First-principles data

| crystal | space group | system | method | remark | result | experiment |
|---|---|---|---|---|---|---|
| Li2SeO3 | Cc | - | LDA | - | wavenumber of the lowest-lying optical phonon at the Brillouin zone centre (negative if imaginary) 83.07 cm⁻¹; mean electronic dielectric constant ε∞ 3.441; directionally averaged long-wavelength refractive index 1.855 | - |
| spinel CoRh2O4 | - | +2% biaxial strain in the (001) plane | PBEsol+U | - | computed Eg^dir 0.688 eV | - |
| monoclinic Zr3NiSi4 | Pm | - | MACE-MPA-0 (machine-learned potential) | - | arithmetic mean of the Voigt and Reuss shear moduli 54.66 GPa; E_Hill 143.1 GPa | - |
| NbS2Cl2 | C2/m | -3.6% uniaxial strain along [001] | MACE-MPA-0+D3(BJ) (machine-learned potential) | - | energy difference ΔE with respect to the unstrained lattice 4.353 meV per atom; σ (uniaxial, tension positive) -1.933 GPa | - |
| hexagonal PtSi | P6_3/mmc | at 12 GPa | PBE | - | volume 15 Å³/atom | PtSi (Pnma) at ambient pressure: volume 14.95 Å³/atom (diffraction) |
| Cs3KAg2Sb2 | Pm | - | RPBE | doubtful | hole effective mass (harmonic mean over directions) 1.963 m_0 | - |
| Cu2CN2 | I4/mmm | - | WC | - | elastic Debye temperature θD 339.5 K | - |
| MgSn5O6 | Pm | - | PBE+D3(BJ) | - | computed Eg^dir 1.172 eV | - |
| rhombohedral SrCa2Zr2Nb2O12 | R-3m | - | PBEsol | - | volume 14 Å³/atom | - |
| orthorhombic FePdB2 | Imma | - | PBE | doubtful: it includes the strain energy of another functional's geometry | formation enthalpy -0.1 eV per atom | - |
| cubic IrCuAl | F-43m | - | PBEsol | - | stiffness matrix element C44 7.36 GPa; direction-averaged Drude plasma frequency 4.587 eV; VRH Poisson's ratio 0.476; polycrystalline longitudinal sound velocity 4.191 km/s; polycrystalline shear wave velocity 0.901 km/s; elastic Debye temperature θD 124.6 K | - |
| Ti2Se3S3 | - | 2D sheet | PBE | doubtful | electron affinity χ 5.1 eV | - |
| rhombohedral BaTiF6 | R-3 | - | PBEsol | doubtful | me* 5.68 m_0 | - |
| cubic CuAlCr4S8 | F-43m | - | rSCAN | - | largest single-site spin moment (m_max) 3.049 μ_B | ordered moment 2.2 μB (for Cr, 2 K, powder neutron diffraction) |
| SrCaZrTiO6 | F-43m | - | rigid-ion Morse (force field) | - | volume 13 Å³/atom | - |
| rhombohedral LiScF4 | R-3m | at 2.5 GPa | PET-OMAD-S+D3(BJ) (machine-learned potential) | - | volume 10 Å³/atom | - |
| rhombohedral Nb2WMo2 | R-3m | -3% biaxial strain in the (0001) plane | PBEsol | - | density of states within about 0.2 eV of the Fermi energy 0.514 states/eV per atom; ⟨σ∥⟩ (tension positive) -9.909 GPa | - |
| Si3Ge7C2 | Cm | - | PBE | - | computed electronic band gap 0.0 eV | - |
| rhombohedral Co5Mo3 | R32 | on the lattice of W5Mo3 | LDA | - | spin polarisation in the vicinity of the Fermi level 0.50 %; largest single-site spin moment (m_max) 0.669 μ_B | - |
| orthorhombic Fe6Co5Ni | Cmmm | +2% biaxial strain in the (100) plane, other dimensions held | PBE | - | average nearest-neighbor distance 2.489 Å; minimum first-shell coordination distance d_min of Ni 2.507 Å; first-shell Ni bond distance (max.) 2.507 Å | - |
| hexagonal CaGa2P2 | P6_3/mmc | - | PBE | - | volume 21 Å³/atom | - |
| M'-LuTaO4 | - | +0.5% uniaxial strain along [010] | LAK | - | computed Eg^dir 5.123 eV | - |
| BiSb3Te6 | R3m | +1% biaxial strain in the (0001) plane | PBE+D3(BJ) | - | volume 32 Å³/atom | - |
| cubic CoNi3Si8 | Pm-3m | +4.5% shear strain between [001] and [110] | PBE | doubtful | density of states within about 0.4 eV of the Fermi energy 0.200 states/eV per atom | - |